According to PBE+D3, antifluorite disodium selenide has a cell volume per atom of 26 A^3/atom. Experimentally, it has a volume of 26.31 Å³/atom (diffraction).
According to LDA, MgZn3O4 (P3m1) has a cell volume per atom of 11 A^3/atom.
According to PBEsol, CoFe (R-3m) has a cell volume per atom of 11 A^3/atom. In experiments on CoFe (Pm-3m), the volume is 11.66 Å³/atom (diffraction).
According to PET-OMAD-S (machine-learned potential), KLuS2 (potassium lutetium sulfide) (R-3m) has a cell volume per atom of 24 A^3/atom. Experiment gives it a volume of 24.61 Å³/atom (301 K, diffraction).
At the PBE level, Ag2SrSi2 (I4/mmm) shows a cell volume per atom of 21 A^3/atom. Experiment gives Ag2SrSi2 (I4/mmm) a volume of 20.11 Å³/atom (diffraction).
According to PBE, ordered Sc0.5In0.5N (P3m1) has a cell volume per atom of 15 A^3/atom.
According to PBEsol, ordered Si2.5Ge0.5SnC (Imm2) has a cell volume per atom of 18 A^3/atom.
According to bond-order (force field), Cd4ZnTe5 (Imm2) has a cell volume per atom of 33 A^3/atom.